compound; symmetry; theory; result; experiment
intermetallic Ta₅W₄Pt; P4/mmm; r2SCAN; "unscreened free-electron (Drude) plasma energy 4.69 eV; minimum Drude plasma frequency over polarization directions 3.97 eV; ħω of the lowest plasmon 23.52 eV; −Re(ε)/Im(ε) at a wavelength of 633 nm 0.17; opaque-surface solar absorptance α_sol 36 %; daylight transmission at 10 nm thickness 22 %"; -
cubic perovskite potassium calcium fluoride; -; HSE06; "computed min. direct gap 8.54 eV; computed band gap with SOC 8.36 eV"; KCaF3 (Pnma): band gap = 10.86 eV
intermetallic V₄ZnAl; P4/mmm; r2SCAN; total magnetic moment per atom 0.00 μB per atom; -
magnesium palladium bismuth antimonide Mg₂Pd₄BiSb; R-3m; r2SCAN; "dNN(Pd–Sb) 2.73 Å; dNN(Mg–Pd) 2.77 Å; dNN(Pd–Bi) 2.89 Å"; -
Nb6FeNi; Pm-3; r2SCAN; "distance between nearest niobium atoms 2.53 Å; dNN(Nb–Fe) 2.84 Å; dNN(Nb–Ni) 2.85 Å"; -
RuIBr₂; Amm2; r2SCAN+rVV10; "average Bader volume per Ru atom 14.6 Å³; average Bader volume per I atom 37.5 Å³; average Bader volume per Br atom 32.2 Å³"; -
MgH₄S₂Cl₂; C2/m; r2SCAN+rVV10; formation energy from the elements -0.80 eV/atom; -
MgMnGe; P4/nmm; r2SCAN; largest local spin moment inside an integration sphere 3.58 μ_B; ordered moment = 2.9 μB (powder, for Mn, 2 K, neutron diffraction)
intermetallic Sc₁₂Pt₆Bi; Im-3; r2SCAN; "reflectivity (450 nm) 44 %; reflectivity (550 nm) 49 %; reflectivity (633 nm) 50 %; reflectivity (650 nm) 52 %"; -
NaLi2USe4; I4/mmm; r2SCAN shifted to the HSE06 gap; "computed offset of the absorption onset above the band gap 0.19 eV; threshold energy for direct absorption of 10 per micrometer 2.22 eV; linear absorption coefficient (direct transitions, 589 nm) 2.7 per μm; ideal solar cell efficiency for a 0.5 μm thick absorber with direct absorption only 23.9 %"; -
C₁₄H₂₀CoN₈O₈; P-1; HSE06; computed energy gap 2.54 eV; -
In2Sn2Bi3; Cmmm; r2SCAN+rVV10; formation energy from the elements 0.08 eV/atom; -
Ag₈SeCl₆; R-3; r2SCAN; "ΔE_hull 35 meV/atom; E_coh 2.73 eV/atom; density 5.87 g cm⁻³"; -
intermetallic LaRuIn₄; Pmma; r2SCAN; "real part of the relative permittivity at 633 nm 0.83; dielectric loss factor ε″ at 633 nm wavelength 24"; -
Ta2PtTe6; C2/m; r2SCAN+rVV10; "tantalum electric field gradient (Vzz) 9.22 ×10²¹ V/m²; (Vxx − Vyy)/Vzz at the Ta site 0.11; Ta quadrupolar coupling constant CQ (absolute value) 707 MHz; frequency of the uppermost Ta NQR line 151 MHz"; -
lanthanum platinum silver arsenide La₂Pt₄AgAs₃; P-4m2; r2SCAN; "interband ε2 at 0.5 eV 72; interband ε2 at 0.75 eV 24; interband ε2 at 1 eV 20; interband ε2 at 1.25 eV 17; interband ε2 at 1.5 eV 16; interband ε2 at 2 eV 15"; -
Rh2AgSn4; R-3m; r2SCAN; "reflectivity (450 nm) 52 %; reflectivity (550 nm) 51 %; reflectivity (633 nm) 55 %; reflectivity (650 nm) 56 %"; -
RbSi; I41/acd; r2SCAN; effective mass of electrons 0.43 m_0; -
Rb₂PuO₂Cl₄; C2/m; r2SCAN+rVV10; effective mass of electrons 19.00 m_0; -
yttrium gallium telluride Y₆GaTe₅; C2/m; r2SCAN+rVV10; "ωp 3.62 eV; square root of the mean-square Fermi velocity 5.87 ×10⁵ m/s; resistivity–mean free path product (ρλ) 22.8 ×10⁻¹⁶ Ω m²; smallest principal plasma frequency 3.51 eV; ħω_p (max) 3.77 eV; resistivity × MFP along the best axis 20.4 ×10⁻¹⁶ Ω m²"; -
intermetallic FePd₆Cu₂; Fmmm; r2SCAN; "second-order elastic constant C44 96.4 GPa; second-order elastic constant C55 72.6 GPa; second-order elastic constant C66 93.8 GPa"; -
SnSbTe3; P21/m; r2SCAN+rVV10; mean imaginary dielectric constant ε₂ due to interband transitions at wavelengths of 800 to 2500 nm 15; -
vanadium nickel antimonide V₂Ni₉Sb; P4/mmm; r2SCAN; formation energy from the elements -0.14 eV/atom; -
intermetallic VNi₄Pt₃; I4/mmm; r2SCAN; "μ_V -1.00 μ_B; μ_Ni 0.30 μ_B"; -